At the r2SCAN meta-GGA level, Mn3Fe4Pd (Fmmm, no. 69) shows a gain of a spin spiral over the lowest collinear order of 0.0 meV per magnetic atom, a twist of the spin spiral of 0 ° per nm and an angle from collinear of the spiral's nearest spins that turn of 0.00 °.

According to HSE06+D3, IrV2O7 (C2/c) has a calculated band gap of 0.47 eV.

At the r2SCAN meta-GGA level, MgW3N6 (R3m, no. 160) shows a shear modulus of 229 GPa and a Young's modulus of 556 GPa.

According to r2SCAN+rVV10, Al2Sn3N4 (R3m, no. 160) has a volume of 14.4 Å³/atom.

According to r2SCAN meta-GGA, Ba2SrFeN3 (R-3) has a formation energy of -0.75 eV/atom.

According to r2SCAN meta-GGA, Tl4TiO4 (P21/m, no. 11) has a calculated band gap of 1.88 eV.

At the r2SCAN+U level, LiV2O2F2 (I41md, no. 109) shows a formation energy of -2.65 eV/atom.

At the HSE06 hybrid DFT level, alpha-Fe2O3 shows a calculated band gap of 3.43 eV. In the lab, it shows a band gap of 1.87 eV (hematite (alpha), powder, UV-visible diffuse reflectance spectroscopy).

According to r2SCAN meta-GGA, LaFe4Si2 (P4/nmm, no. 129) has a volume of 15.3 Å³/atom.

At the r2SCAN meta-GGA level, Si2O3F2(0001) (P321, no. 150) shows an ionization energy of 9.69 eV.

At the r2SCAN meta-GGA level, Zr2TiN4 (Pnma, no. 62) shows a formation energy of -1.74 eV/atom.

According to r2SCAN meta-GGA, KOsBeH7 (P321, no. 150) (spin-restricted) has a volume of 10.6 Å³/atom.

At the r2SCAN meta-GGA level, ScNb3Fe8 (R3m, no. 160) shows a largest atomic moment of 2.56 μB, a magnetisation of 1.13 T, a size of the spin polarisation at Fermi level of 28 % and a lead of parallel spins over the best other order of 11 meV per magnetic atom.

At the HSE06 hybrid DFT level, VO2 (Pca21, no. 29) shows a calculated band gap of 2.17 eV. In experiments on VO2 (monoclinic, P21/c), the band gap is 0.7 eV (low-temperature semiconducting phase).

At the r2SCAN meta-GGA level, Na2MgMn2P2H2 (I4/mmm, no. 139) shows a formation energy of -0.57 eV/atom.

According to r2SCAN meta-GGA, alpha-TiO has a density of 4.95 g/cm³, a cohesive energy of 6.51 eV/atom and a states at Fermi level of 0.118 per eV per atom. When TiO (C2/m) is measured, the density is 4.93 g/cm³ (α, monoclinic, theoretical density). When TiO (phase not stated) is measured, the cohesive energy is 1238.8 kJ/mol, or 6.4197 eV per atom (atomisation enthalpy at 298 K).

At the HSEsol level, double perovskite Cs2InSbCl6 shows a formation energy of -1.43 eV/atom.

According to PBEsol+DMFT at 600 K with a fixed double counting, paramagnetic, V3Te (Pm-3n, no. 223) has a paramagnet's gap by DMFT of 0.0 eV, a mass enhancement by DMFT of 1.28, an electronic heat capacity coefficient γ by DMFT, per formula unit of 8.1 mJ/(mol K²), an instantaneous local moment by DMFT of 1.9 μB and a lasting local moment by DMFT of 0.15 μB.

According to r2SCAN meta-GGA, InOsO4 (P21/c) has a shear modulus of 71 GPa and a Young's modulus of 188 GPa.

According to r2SCAN+rVV10, CmPS3 (P21/m) has a volume of 20.3 Å³/atom.

At the r2SCAN+U level, HfTiF7 (Amm2, no. 38) shows a net magnetic moment of 0.00 μB/atom.

At the r2SCAN+U level, Y2Mo2O7 (I41/a, no. 88) shows a volume of 12.4 Å³/atom. In the lab, Y2Mo2O7 (Fd-3m) shows a volume of 12.17 Å³/atom (diffraction).

According to G0W0 with spin-orbit coupling, ordered K0.5Na0.5Bi2VO6 (P1, no. 1) has a calculated band gap of 4.37 eV.

According to r2SCAN meta-GGA, Cr2Pd2Pt (I4/mmm, no. 139) has a net magnetic moment of 0.00 μB/atom.